With rSCAN, we obtain for the (100) facet of HfO₂ (space group #137) (t_film = 5.3 Å) a computed minimum vertical band gap of 3.075 eV. As measured, bulk HfO2 (monoclinic, P21/c) has a smallest direct gap of 5.61 eV (powder, 300 K, diffuse reflectance).